LAK predicts that Pd4GeSi3 (Pm) (-2% biaxial strain in the (010) plane) has a density of electronic states g(E) within roughly 0.2 eV on either side of the Fermi level of 0.214 states/eV per atom.
DFT-LDA predicts that Ru4Cu3Al3 (C2/m, monoclinic) (+1.5% biaxial strain in the (001) plane) has a density of electronic states g(E) within roughly 0.2 eV on either side of the Fermi level of 0.829 states/eV per atom.
PBE+D3 gives rock-salt LaTe (Fm-3m) a density of electronic states g(E) within roughly 0.2 eV on either side of the Fermi level of 0.701 states/eV per atom, an average Fermi velocity of 6.356 10⁵ m/s, a polarization-averaged intraband plasma energy of 4.892 eV and a product of resistivity and electron mean free path, averaged over directions of 13.94 10⁻¹⁶ Ω m².
DFT (PBE) gives cubic NbN a density of electronic states g(E) within roughly 0.2 eV on either side of the Fermi level of 0.501 states/eV per atom, a G_VRH of 123.2 GPa, a polycrystalline Young's modulus (Hill) of 326.3 GPa, a C11 of 648.6 GPa, a C12 of 139.7 GPa and a C44 of 72.27 GPa. In the lab, it shows a shear modulus of 165 GPa (Voigt average of elastic constants measured by neutron scattering), a Young's modulus of 400 GPa (sound velocity), a C11 of 608 GPa (295 K, neutron scattering), a C12 of 134 GPa (295 K, neutron scattering) and a C44 of 117 GPa (295 K, neutron scattering).
DFT (PBEsol) gives MnVN2 (R-3m) a density of electronic states g(E) within roughly 0.2 eV on either side of the Fermi level of 0.720 states/eV per atom, an average Fermi velocity of 3.552 10⁵ m/s, a degree of spin polarisation around E_F of 10.59 % and a maximum local spin moment of 2.517 μB.
DFT (PBE) predicts that BaSi2 (P6/mmm) has a density of electronic states g(E) within roughly 0.2 eV on either side of the Fermi level of 0.600 states/eV per atom and an average Fermi velocity of 5.444 10⁵ m/s.
DFT-LDA predicts that MnTe (P63/mmc, hexagonal) (+0.5% biaxial strain in the (11-20) plane) (remark: doubtful) has a density of electronic states g(E) within roughly 0.2 eV on either side of the Fermi level of 0.228 states/eV per atom.
PW91 predicts that LiGe (Immm, orthorhombic) has a density of electronic states g(E) within roughly 0.2 eV on either side of the Fermi level of 0.177 states/eV per atom and an average Fermi velocity of 6.581 10⁵ m/s.
DFT (PBE) predicts that Ge2SiC (Pmm2, orthorhombic) (at 9 GPa) has a density of electronic states g(E) within roughly 0.2 eV on either side of the Fermi level of 0.136 states/eV per atom.
DFT (PBE) gives WTa7 (P2/m, monoclinic) a density of electronic states g(E) within roughly 0.2 eV on either side of the Fermi level of 1.140 states/eV per atom.
PW91 gives bcc Ti a density of electronic states g(E) within roughly 0.2 eV on either side of the Fermi level of 2.305 states/eV per atom and an average Fermi velocity of 2.968 10⁵ m/s.
DFT (r2SCAN) gives MnFeNi4Pt2 (P-4m2, tetragonal) a density of electronic states g(E) within roughly 0.2 eV on either side of the Fermi level of 0.439 states/eV per atom, a degree of spin polarisation around E_F of -36.19 % and a maximum local spin moment of 3.849 μB.